First-principles data

Crystal & Space group & Case & Theory & Atomic volume [Å³/atom] & measured \\
\hline
N2H8AtCl & F-43m & at 3 GPa & BEEF-vdW & 11.4 & - \\
Ba2CaSbBr2Cl & P4/mmm & - & HSE06 & 40.4 & - \\
Ti2Pt3 & C2/m & - & HSE06 & 15.2 & - \\
IrSnTe4 & C2/m & +4.5% uniaxial strain along [001] & r2SCAN & 29.0 & - \\
Ca5B3O9F & Cm & at 4 GPa & PBEsol & 11.9 & Ca5B3O9F (Cm) at ambient pressure: volume = 12.59 Å³/atom (diffraction) \\
WAl & P4/nmm & - & PBEsol & 15.2 & - \\
CuGaTe2 & Cm & - & BEEF-vdW & 29.3 & - \\
MoSTe & Cm & +1.5% uniaxial strain along [010] & rVV10 & 23.0 & - \\
Cs2HgSiSe4 & I-42m & - & HISS & 32.4 & - \\
HfZrRu2Sb2 & P-4m2 & - & r2SCAN+SOC & 20.8 & - \\
MgZn5Se6 & P3m1 & - & PET-MAD-S 1.6 (machine-learned potential) & 23.3 & - \\
ZrNb2W3 & P4/mmm & - & r2SCAN & 17.5 & - \\
ZrSn2S4Se2 & Cm & +1.5% biaxial strain in the (010) plane & LDA & 23.3 & - \\
TlHfS2Cl & P21/m & -3% uniaxial strain along [010] & OFR2 & 25.1 & - \\
TaIr3 & P63/mmc & - & r2SCAN & 14.8 & TaIr3 (Pm-3m): volume = 14.70 Å³/atom (diffraction) \\
Cd3Zn3S2Te4 & P3m1 & - & HSE06 & 28.9 & - \\
CuAl2Si & P63/mmc & - & HSE06 & 15.6 & - \\
LaZn2Ge2 & C2/m & - & r2SCAN & 19.9 & - \\
MoRu4Al3 & P4/mmm & - & PET-OMat-S (machine-learned potential) & 13.9 & - \\
Cs2MgH4 & I4/mmm & - & vdW-DF2 & 20.4 & Cs2MgH4 (Pnma): volume = 23.59 Å³/atom (diffraction) \\
N & C2/c & +1% uniaxial strain along [001] & r2SCAN+D3(BJ) & 19.9 & - \\
MgCd3TeS3 & Cm & - & HSE06 & 27.0 & - \\
InGa2AlSb4 & P-42m & +2% biaxial strain in the (001) plane & r2SCAN & 31.2 & - \\
MgCuO2 & Cmme & - & PET-OMat-S (machine-learned potential) & 9.7 & - \\